Computed values

ordered Mo0.5W0.5O3 (P4mm, No. 99), ε_biax = +1.5% in the (001) plane | HSE06@PBE | calculated minimum vertical band gap: 1.781 eV
AlRu2Nb (P4/mmm, No. 123), strained +2.25% in shear between [110] and [001] | DFT-PBE | density of electronic states g(E) within roughly 0.2 eV on either side of the Fermi level: 0.306 states/eV per atom | mean carrier speed at the Fermi energy: 4.501 10⁵ m/s
ordered Mg0.25Zn0.75O (P3m1, No. 156) | HSE06@PBE | calculated electronic band gap: 3.09 eV [measured: Mg0.25Zn0.75O (alloy, P63mc): band gap = 3.83 eV (film, optical absorption)]
TaVMoO8 (Cm) | MACE-MPA-0 (machine-learned potential) | lowest zone-centre optic mode frequency (negative when imaginary): -160.5 1/cm
SnZrSr2O6 (I4/m, No. 87), ε_biax = -0.75% in the (100) plane | MACE-MPA-0 (machine-learned potential) | atomic volume: 13.9 Å3/atom
Al2Ga4N5P (P3m1, No. 156), ε_biax = +1.2% in the (0001) plane | PET-OMAD-S (machine-learned potential) | strain energy: 3.489 meV/atom | average in-plane stress (tensile positive): 3.748 GPa
AuCuMg2Si2 (F222) | vdW-DF | atomic volume: 18.0 Å3/atom
TiTaO4 (Cmmm, No. 65), ε_biax = -1.5% in the (100) plane | MACE-MPA-0 (machine-learned potential) | atomic volume: 11.2 Å3/atom
B1 lead sulfide, biaxially strained by +2.25% in the (001) plane, cell otherwise fixed | DFT-PBE (remark: without LO-TO splitting) | highest phonon wavenumber at q = 0 (without LO–TO splitting): 29 1/cm [measured: unstrained PbS (Fm-3m): highest zone-centre phonon = 65 cm⁻¹ (at 300 K)]
VTaSe5 (I4mm, No. 107) | DFT-PBEsol | density of electronic states g(E) within roughly 0.2 eV on either side of the Fermi level: 0.666 states/eV per atom
GaLi3 (Fm-3m, No. 225), fixed Li3Ag cell | PBE+D3 | calculated electronic band gap: 0.00 eV
TaNbC2 (R-3m), +3.6% biaxial strain in the (0001) plane | DFT (LDA) | density of electronic states g(E) within roughly 0.2 eV on either side of the Fermi level: 0.373 states/eV per atom | mean carrier speed at the Fermi energy: 6.998 10⁵ m/s